DFT results

* TaAs (I4_1md): LDA calculated energy band gap 0.0 eV
* BiSb3S6 (R3m): PET-OMat-S+D3(BJ) (machine-learned potential) cell volume per atom 24 A^3/atom
* Sn2WMoS8 (Pmm2): GGA-PBEsol lattice parameter a 3.363 Å, length of lattice vector b 10.65 Å, c 6.525 Å, density 5.499 g cm⁻³, average nearest-neighbor distance 2.427 Å
* bcc Rb: revPBE cell volume per atom 77 A^3/atom [expt.: volume 88.37 Å³/atom (77 K, diffraction)]